Simulation summary

Hf₅TiN₅ [C2/m] / DFT (r2SCAN) / lattice parameter a: 9.977 angstrom / length of lattice vector b: 4.524 angstrom / c: 6.309 angstrom / theoretical density: 12.45 g cm⁻³ / mean NN distance: 2.194 angstrom / conventional unit-cell parameter β: 108.8 °
Sn₃GeSi₈ [P3m1] / DFT (r2SCAN) / lattice parameter a: 4.057 angstrom / c: 19.97 angstrom
In₄P₂AsSb [Cm], Si-on-P substitution (Si_P) (site 3 of 4), site fraction 1/8 / DFT (r2SCAN) / lattice parameter a: 28.50 angstrom / length of lattice vector b: 4.293 angstrom / c: 7.540 angstrom / average distance from the dopant site to its 4 nearest neighbors: 2.569 angstrom / lattice volume change on a per-atom basis: 0.391 %
gamma-InSe, C-on-In substitution (C_In) (site 2 of 2), site fraction 1/14 / r²SCAN+D3(BJ) / lattice parameter a: 3.972 angstrom / c: 25.11 angstrom / average distance from the dopant site to its 4 nearest neighbors: 2.149 angstrom / lattice volume change on a per-atom basis: -3.596 %
Mg₂Cu₃Zn [P6₃/mmc], Au-on-Zn substitution (Au_Zn), site fraction 1/6 / DFT (r2SCAN) / lattice parameter a: 5.016 angstrom / c: 8.007 angstrom / average distance from the dopant site to its 6 nearest neighbors: 2.577 angstrom / lattice volume change on a per-atom basis: 0.983 %
BaCa₂Mg, (110) slab, thickness: approx. 12 Å, indexing: ordered cell / DFT (PBEsol) / lattice parameter a: 5.805 angstrom / length of lattice vector b: 9.478 angstrom / mean NN distance: 3.465 angstrom / geometric thickness (center to center of the outermost atoms): 9.167 angstrom
SiSn [I-4m2] / DFT (r2SCAN) / lattice parameter a: 4.235 angstrom / c: 30.19 angstrom
Ti₄CSb₂P [P-3m1], As-on-Sb substitution (As_Sb), site fraction 1/8 / DFT (r2SCAN) / lattice parameter a: 3.406 angstrom / c: 12.91 angstrom / average distance from the dopant site to its 6 nearest neighbors: 2.726 angstrom / lattice volume change on a per-atom basis: -1.278 %
CdZn₂O₃ [Pm], Fe-on-Zn substitution (Fe_Zn) (site 2 of 4), site fraction 1/8 / DFT (r2SCAN) / lattice parameter a: 5.795 angstrom / length of lattice vector b: 3.326 angstrom / c: 8.221 angstrom / average distance from the dopant site to its 4 nearest neighbors: 1.939 angstrom / lattice volume change on a per-atom basis: 0.561 %
Co₂AgAl₂ [R3m] / DFT (r2SCAN) / lattice parameter a: 2.741 angstrom / c: 31.11 angstrom
lenaite (AgFeS₂), Cu-on-Ag substitution (Cu_Ag), site fraction 1/16 / DFT (r2SCAN) / lattice parameter a: 5.622 angstrom / c: 10.42 angstrom / average distance from the dopant site to its 4 nearest neighbors: 2.320 angstrom / lattice volume change on a per-atom basis: -0.979 %
CePtAl₄Ge₂ [R-3m] / DFT (PBEsol) / lattice parameter a: 4.180 angstrom / c: 31.16 angstrom
KNa₄I₅ [Immm] / DFT (r2SCAN) / lattice parameter a: 4.631 angstrom / length of lattice vector b: 6.655 angstrom / c: 23.34 angstrom
Be₃ZnTe₄ [P-43m], B-on-Be substitution (B_Be), x_B = 8.33% / DFT (r2SCAN) / lattice parameter a: 5.768 angstrom / average distance from the dopant site to its 4 nearest neighbors: 2.431 angstrom / lattice volume change on a per-atom basis: -0.404 %
NiCu₃ [I4/mmm], Pd-on-Ni substitution (Pd_Ni), site fraction 1/8 / DFT (r2SCAN) / lattice parameter a: 3.589 angstrom / c: 7.014 angstrom / average distance from the dopant site to its 12 nearest neighbors: 2.567 angstrom / lattice volume change on a per-atom basis: 1.486 %
SrMgZnGa₂ [I-4m2], Al-on-Ga substitution (Al_Ga), x_Al = 10% / DFT (r2SCAN) / lattice parameter a: 4.413 angstrom / c: 11.31 angstrom / average distance from the dopant site to its 5 nearest neighbors: 2.690 angstrom / lattice volume change on a per-atom basis: 0.631 %
CsCl-type MnPd, Bi-on-Mn substitution (Bi_Mn), site fraction 1/16 / DFT (PBEsol) / lattice parameter a: 3.078 angstrom / average distance from the dopant site to its 8 nearest neighbors: 2.748 angstrom / lattice volume change on a per-atom basis: 2.765 %
Ta6Mo [R-3] / DFT (r2SCAN) / lattice parameter a: 12.23 angstrom / c: 2.860 angstrom / theoretical density: 15.88 g cm⁻³ / mean NN distance: 2.795 angstrom / shortest interatomic distance d_min: 2.795 angstrom
TaCu₃Zn₂ [P4/mmm] / DFT (r2SCAN) / lattice parameter a: 2.821 angstrom / c: 9.972 angstrom
TiAl2 [Cmmm] / DFT (r2SCAN) / lattice parameter a: 3.915 angstrom / length of lattice vector b: 12.09 angstrom / c: 3.981 angstrom; vs experimental value: a = 3.959, b = 12.094, c = 4.032 Å (diffraction, on the paper's own axes)
HMnNiO₃ [Cmc2₁] / DFT (r2SCAN) / lattice parameter a: 2.854 angstrom / length of lattice vector b: 14.56 angstrom / c: 5.260 angstrom
Mg₂IrCuO₆ [R3] / DFT (r2SCAN) / lattice parameter a: 5.086 angstrom / c: 13.58 angstrom
Bi₃InS₆ [Cm], Se-on-S substitution (Se_S) (site 3 of 6), site fraction 1/18 / r²SCAN+D3(BJ) / lattice parameter a: 6.866 angstrom / length of lattice vector b: 3.964 angstrom / c: 18.74 angstrom / average distance from the dopant site to its 3 nearest neighbors: 2.825 angstrom / lattice volume change on a per-atom basis: 0.673 %
Si₁₁C [Pmm2], Bi-on-Si substitution (Bi_Si) (site 5 of 7), site fraction 1/44 / DFT (r2SCAN) / lattice parameter a: 3.749 angstrom / length of lattice vector b: 11.29 angstrom / c: 5.256 angstrom / average distance from the dopant site to its 4 nearest neighbors: 2.611 angstrom / lattice volume change on a per-atom basis: 1.556 %
Sc₃FeIn₃Ge₂ [P31m] / DFT (r2SCAN) / lattice parameter a: 7.061 angstrom / c: 4.042 angstrom
NbRuNiAl [F-43m], Fe-on-Ru substitution (Fe_Ru), site fraction 1/8 / DFT (r2SCAN) / lattice parameter a: 6.080 angstrom / average distance from the dopant site to its 8 nearest neighbors: 2.594 angstrom / lattice volume change on a per-atom basis: 0.045 %
Mg₂Pd₉In [P4/mmm], Sn-on-In substitution (Sn_In), site fraction 1/4 / DFT (r2SCAN) / lattice parameter a: 3.971 angstrom / c: 11.77 angstrom / average distance from the dopant site to its 12 nearest neighbors: 2.810 angstrom / lattice volume change on a per-atom basis: 0.012 %
Ir₂YO₆ [P-31m] / DFT (r2SCAN) / lattice parameter a: 5.204 angstrom / c: 4.781 angstrom / theoretical density: 8.430 g cm⁻³ / mean NN distance: 2.015 angstrom / average distance d_avg from Y to the 6 nearest atoms: 2.291 angstrom
α-AgGaO₂ [R-3m], Al-on-Ga substitution (Al_Ga), site fraction 1/13 / DFT (r2SCAN) / lattice parameter a: 2.976 angstrom / c: 18.61 angstrom / average distance from the dopant site to its 6 nearest neighbors: 1.929 angstrom / lattice volume change on a per-atom basis: -0.619 %
La₃Cu₃Bi₄ [I-43d], Sb-on-Bi substitution (Sb_Bi), site fraction 1/16 / DFT (r2SCAN) / lattice parameter a: 10.07 angstrom / average distance from the dopant site to its 3 nearest neighbors: 2.724 angstrom / lattice volume change on a per-atom basis: -0.331 %
NpB₂C [R-3m], S-on-B substitution (S_B), site fraction 1/12 / DFT (PBEsol) / lattice parameter a: 6.580 angstrom / c: 10.53 angstrom / mean distance between the dopant and the closest atom: 1.652 angstrom / lattice volume change on a per-atom basis: 2.821 %
GeSi₄ [I4₁/a], Sb-on-Ge substitution (Sb_Ge), site fraction 1/8 / DFT (r2SCAN) / lattice parameter a: 8.700 angstrom / c: 5.496 angstrom / average distance from the dopant site to its 4 nearest neighbors: 2.580 angstrom / lattice volume change on a per-atom basis: 0.940 %